DFT results

| Crystal | Symmetry | Case | Method | Remark | Top optical phonon [cm-1] | measured |
|---|---|---|---|---|---|---|
| Ba2SbI | P4/mmm | +1.6% biaxial strain in the (001) plane | revPBE+D3(BJ) | without LO-TO splitting | 119 | - |
| ZnB12C2 | R-3m | - | PET-OMAD-S (machine-learned potential) | without LO-TO splitting | 1090 | - |
| HfTaGa4 | Pmmm | - | PET-OMat-S (machine-learned potential) | without LO-TO splitting | 242 | - |
| ZrO2 | P42/nmc | +3.6% biaxial strain in the (001) plane | SevenNet-l3i5 (machine-learned potential) | without LO-TO splitting | 594 | unstrained ZrO2 (tetragonal, P42/nmc): highest zone-centre phonon 648 cm⁻¹ (powder, Raman spectroscopy) |
| orthorhombic SrH2 | - | -3.6% biaxial strain in the (001) plane | PBE | without LO-TO splitting | 1072 | - |
| GdYN2 | P-6m2 | at 10 GPa | PET-OMat-S (machine-learned potential) | without LO-TO splitting | 454 | - |
| KBiPb2O6 | I-42m | - | MACE-MPA-0 (machine-learned potential) | without LO-TO splitting | 601 | - |
| TlRbPb2I6 | P4/mmm | - | PET-MAD-S 1.6 (machine-learned potential) | without LO-TO splitting | 127 | - |